Co8OsO4(SO4)7 (Pm) was studied in HSE, where its volume equals 11.6 Å³ per atom.

Within r²SCAN, Nb2Fe3Co9P7 (P-6) is found to have a volume of 11.2 Å³ per atom.

Within r²SCAN, CsNiPd3Te2 (Amm2, orthorhombic) is found to have a volume of 24.8 Å³ per atom.

Within r²SCAN+U, V2(PO4)3 (R-3) is found to have a volume of 12.7 Å³ per atom. Experiment gives V2(PO4)3 (P21/c) a volume of 12.20 Å³/atom (diffraction).

Within r²SCAN, Sr2LaV2O7 (P4bm, tetragonal) is found to have a volume of 12.6 Å³ per atom.

CaPbAl4Si4O16 (P-3, trigonal) was studied in r²SCAN+rVV10, where its volume equals 13.2 Å³ per atom.

ReBr4 (C2/m) was studied in r²SCAN+rVV10, where its volume equals 26.7 Å³ per atom.

HgTiO3 (P-1) was studied in r²SCAN, where its volume equals 13.0 Å³ per atom.

CoTaN2 (R-3m) was studied in r²SCAN, where its volume equals 12.4 Å³ per atom.

Within r²SCAN+rVV10, Ca2O(O2) (P2/c, monoclinic) is found to have a volume of 13.4 Å³ per atom.

Within r²SCAN, CoIn2 (Fddd, orthorhombic) is found to have a volume of 18.5 Å³ per atom. When CoIn2 (Fddd) is measured, the volume is 18.46 Å³/atom (diffraction).

Within r²SCAN+rVV10, Ni9As8 (Fm-3m, cubic) is found to have a volume of 15.7 Å³ per atom.

Within r²SCAN, HfTa7O20 (P1, triclinic) is found to have a volume of 12.2 Å³ per atom.

Cs2Pb2O3 (Cmcm, orthorhombic) was studied in HSE, where its volume equals 27.8 Å³ per atom.

Li11Ti24N36 (Cmm2) was studied in r²SCAN, where its volume equals 9.4 Å³ per atom.

Within r²SCAN, cadmium orthosilicate (Pnma, orthorhombic) is found to have a volume of 13.1 Å³ per atom.

Within r²SCAN, La4Ni4Ga4H (I-42m, tetragonal) (nonmagnetic calculation) is found to have a volume of 19.9 Å³ per atom.

Within r²SCAN, TaWSi3P (Amm2, orthorhombic) is found to have a volume of 13.8 Å³ per atom.

Within r²SCAN+D4, As2Se2S (C2/m, monoclinic) is found to have a volume of 23.6 Å³ per atom.

Within r²SCAN, MgAlSiN3 (Cc) is found to have a volume of 10.5 Å³ per atom.

Within r²SCAN, La2CdAs4 (Cm) is found to have a volume of 25.6 Å³ per atom.

Within r²SCAN+U, MgVO2 (R-3m, rhombohedral) is found to have a volume of 9.7 Å³ per atom.

Within HSE, Cu2BeSiSeS3 (Pc, monoclinic) is found to have a volume of 17.6 Å³ per atom.

Within r²SCAN, Co32Si15B (Pm, monoclinic) is found to have a volume of 10.4 Å³ per atom.

Within r²SCAN, Zr3TiSn4O12 (P1) is found to have a volume of 14.2 Å³ per atom.

Within r²SCAN+D4, Bi2Ge2S5 (P-3m1, trigonal) is found to have a volume of 23.6 Å³ per atom.

ordered InSb0.25As0.75 (Cmcm, orthorhombic) was studied in r²SCAN+rVV10, where its volume equals 31.3 Å³ per atom.

clinoenstatite-type magnesium metagermanate was studied in r²SCAN, where its volume equals 10.9 Å³ per atom. Measurements on it find a volume of 10.88 Å³/atom (293 K, diffraction).

Sr3Th2Sn2As6 (P-3m1) was studied in HSEsol, where its volume equals 28.1 Å³ per atom.

YGe (Pnma, orthorhombic) was studied in r²SCAN, where its volume equals 22.7 Å³ per atom.

Zn2InTaO6 (R3, rhombohedral) was studied in r²SCAN, where its volume equals 11.4 Å³ per atom.

CsAg7Bi8F32 (P4/mmm) was studied in r²SCAN0, where its volume equals 15.5 Å³ per atom.